First-principles data

compound, space group, case, method, remark, result, lab value
Hg2Cd2STe3, R3m, "chlorine substitutional on sulfur, 1 in 4", r²SCAN, -, a-axis lattice constant 4.606 Å; lattice parameter c 44.01 Å; avg. dopant–NN distance (4 neighbors) 3.071 Å; atomic volume change ΔΩ/Ω_0 2.435 %, -
Ni8AgCu4Sn3, Pmmm, "In substituting for Sn (site 1 of 2), 1 in 6", r²SCAN, -, a-axis lattice constant 3.835 Å; b-axis length 6.945 Å; lattice parameter c 7.663 Å; avg. dopant–NN distance (12 neighbors) 2.635 Å; atomic volume change ΔΩ/Ω_0 -0.027 %, -
GeSi2, P2/m, "Al substituting for Si (next to 2 Ge and 2 Si), 1 in 16", r²SCAN, -, a-axis lattice constant 6.748 Å; b-axis length 3.903 Å; lattice parameter c 9.640 Å; avg. dopant–NN distance (4 neighbors) 2.434 Å; atomic volume change ΔΩ/Ω_0 1.085 %, -
Ba2Ag4Ga3Al, C222, "In substituting for Ag (site 1 of 3), 1 in 12", PBEsol, -, a-axis lattice constant 6.390 Å; b-axis length 6.533 Å; lattice parameter c 10.89 Å; avg. dopant–NN distance (4 neighbors) 2.753 Å; atomic volume change ΔΩ/Ω_0 0.721 %, -
W2O3I4, P-1, -, r2SCAN+rVV10, -, a-axis lattice constant 7.494 Å; b-axis length 8.386 Å; lattice parameter c 9.363 Å, -
SrGa2Se2Te2, Cccm, "I substituting for Se, 1 in 8", r²SCAN, -, a-axis lattice constant 6.618 Å; b-axis length 11.40 Å; lattice parameter c 11.59 Å; avg. dopant–NN distance (2 neighbors) 2.838 Å; atomic volume change ΔΩ/Ω_0 1.553 %, -
Mg4Pd5Sn6, Cm, "Pb substituting for Mg (site 3 of 4), 1 in 12", r²SCAN, -, a-axis lattice constant 7.781 Å; b-axis length 4.489 Å; lattice parameter c 18.52 Å; avg. dopant–NN distance (4 neighbors) 2.767 Å; atomic volume change ΔΩ/Ω_0 0.980 %, -
Cu2Co5, R-3m, -, r²SCAN, -, a-axis lattice constant 2.478 Å; lattice parameter c 43.26 Å; density ρ 9.133 g/cm^3; average distance from each atom to its closest neighbor 2.457 Å; shortest interatomic distance 2.422 Å, -
Ge9Si5, Cm, "tin substitutional on silicon (site 2 of 5), 1 in 15", r²SCAN, -, a-axis lattice constant 17.28 Å; b-axis length 3.966 Å; lattice parameter c 9.712 Å; avg. dopant–NN distance (4 neighbors) 2.586 Å; atomic volume change ΔΩ/Ω_0 1.431 %, -
2H-WSe2, -, -, rVV10, -, a-axis lattice constant 3.352 Å; lattice parameter c 13.18 Å, "a = 3.29, c = 12.95 Å (hexagonal)"
In3Al3P4As2, P3m1, "Si substituting for P (site 4 of 4), 1 in 12", r²SCAN, -, a-axis lattice constant 4.062 Å; lattice parameter c 20.13 Å; avg. dopant–NN distance (4 neighbors) 2.502 Å; atomic volume change ΔΩ/Ω_0 0.459 %, -
Te2Br, Pnma, "chlorine substitutional on bromine (site 2 of 2), 1 in 16", r2SCAN+D3(BJ), -, a-axis lattice constant 15.30 Å; b-axis length 4.018 Å; lattice parameter c 13.05 Å; avg. dopant–NN distance (2 neighbors) 2.798 Å; atomic volume change ΔΩ/Ω_0 -0.384 %, -
GaMg2, P31c, "indium substitutional on gallium (site 1 of 2), 1 in 18", PBEsol, "doubtful: the cells may differ in a second way, such as a distortion that only some of them made, so their differences needn't come from the stated change", a-axis lattice constant 7.811 Å; lattice parameter c 6.754 Å; atomic volume change ΔΩ/Ω_0 0.947 %, -
Au6Pd5, C2/m, -, PBEsol, -, a-axis lattice constant 14.61 Å; b-axis length 10.44 Å; lattice parameter c 7.506 Å, -
Ta3C2, R-3m, -, r²SCAN, -, a-axis lattice constant 3.134 Å; lattice parameter c 22.42 Å, -
SnGeS3, P2_1/c, -, r2SCAN+rVV10, -, a-axis lattice constant 7.311 Å; b-axis length 10.12 Å; lattice parameter c 6.854 Å, "b = 10.22, c = 6.873 Å (on the paper's own axes)"
antiperovskite Sr3GeO, Pnma, -, HSE06, -, a-axis lattice constant 7.150 Å; b-axis length 10.11 Å; lattice parameter c 7.141 Å; density ρ 4.521 g/cm^3; average distance from each atom to its closest neighbor 2.688 Å; shortest interatomic distance 2.559 Å, "a = 7.133, b = 10.097, c = 7.145 Å (diffraction, on the paper's own axes)"
tetragonal WO3, P4/nmm, -, r²SCAN, -, a-axis lattice constant 5.327 Å; lattice parameter c 3.950 Å, "a = 5.25, c = 3.915 Å (tetragonal, above 700 °C)"
MgSbSe3, R-3, -, HSE06+D3, -, a-axis lattice constant 6.665 Å; lattice parameter c 21.04 Å; density ρ 4.714 g/cm^3; average distance from each atom to its closest neighbor 2.536 Å; average distance d_avg from Sb to the 4 nearest atoms 2.538 Å, -
GaS, R-3m, "cadmium substitutional on gallium, 1 in 14", r2SCAN+D3(BJ), -, a-axis lattice constant 3.629 Å; lattice parameter c 22.84 Å; avg. dopant–NN distance (4 neighbors) 2.527 Å; atomic volume change ΔΩ/Ω_0 0.581 %, -
CoCuS2, -, "(11-20) slab, about 12 Å thick (on the ordered crystal's own axes)", PBEsol, -, a-axis lattice constant 5.748 Å; b-axis length 6.790 Å; average distance from each atom to its closest neighbor 2.139 Å; thickness d from the bottommost to the topmost atom 9.890 Å, -
TiTa2Mo6, P-31m, -, r²SCAN, -, a-axis lattice constant 7.718 Å; lattice parameter c 2.810 Å, -
ordered Hf0.5Ti1.5Pd, P4mm, -, r²SCAN, -, a-axis lattice constant 3.141 Å; lattice parameter c 10.20 Å; density ρ 8.825 g/cm^3; average distance from each atom to its closest neighbor 2.756 Å; shortest interatomic distance 2.721 Å, -
Ag5CuAl4, Pm, "Mg substituting for Ag (site 4 of 5), 1 in 20", r²SCAN, -, a-axis lattice constant 2.871 Å; b-axis length 4.523 Å; lattice parameter c 12.34 Å; avg. dopant–NN distance (12 neighbors) 2.864 Å; atomic volume change ΔΩ/Ω_0 0.385 %, -
CsCl-type CoTi, -, "silicon substitutional on cobalt, 1 in 16", r²SCAN, -, a-axis lattice constant 2.994 Å; avg. dopant–NN distance (8 neighbors) 2.639 Å; atomic volume change ΔΩ/Ω_0 0.609 %, -
Ag2HPO4, P3_112, "platinum substitutional on silver (5-fold site), 1 in 6", r²SCAN, -, a-axis lattice constant 6.487 Å; lattice parameter c 8.341 Å; avg. dopant–NN distance (2 neighbors) 2.031 Å; atomic volume change ΔΩ/Ω_0 -0.259 %, -
A15 Mo3Si, Pm-3n, "Co substituting for Mo, 1 in 24", r²SCAN, -, a-axis lattice constant 4.873 Å; avg. dopant–NN distance (14 neighbors) 2.810 Å; atomic volume change ΔΩ/Ω_0 -0.727 %, -
ScVO4, Cmcm, "Hf substituting for V, 1 in 6", r²SCAN, -, a-axis lattice constant 5.725 Å; b-axis length 8.513 Å; lattice parameter c 6.513 Å; avg. dopant–NN distance (4 neighbors) 1.938 Å; atomic volume change ΔΩ/Ω_0 1.659 %, -
Al2Ga3InN6, C2, -, HSE06, -, a-axis lattice constant 10.11 Å; b-axis length 4.537 Å; lattice parameter c 6.406 Å; density ρ 5.500 g/cm^3; average distance from each atom to its closest neighbor 1.921 Å; angle β between the conventional lattice vectors a and c 108.2 °, -
Cu4Co3, R3m, "gold substitutional on copper (site 3 of 4), 25% Au", PBEsol, -, a-axis lattice constant 2.582 Å; lattice parameter c 43.79 Å; avg. dopant–NN distance (12 neighbors) 2.675 Å; atomic volume change ΔΩ/Ω_0 10.26 %, -
Mn4WV3, Pmmm, "rhenium substitutional on manganese (next to 6 Mn, 6 V and 2 W), 1 in 16", r²SCAN, -, a-axis lattice constant 2.905 Å; b-axis length 4.105 Å; lattice parameter c 8.203 Å; avg. dopant–NN distance (14 neighbors) 2.712 Å; atomic volume change ΔΩ/Ω_0 1.317 %, -
AuBa2O2F, R-3m, -, HSE06, -, a-axis lattice constant 4.233 Å; lattice parameter c 26.37 Å; density ρ 6.362 g/cm^3; average distance from each atom to its closest neighbor 2.343 Å; average distance d_avg from Au to the 2 nearest atoms 1.999 Å, -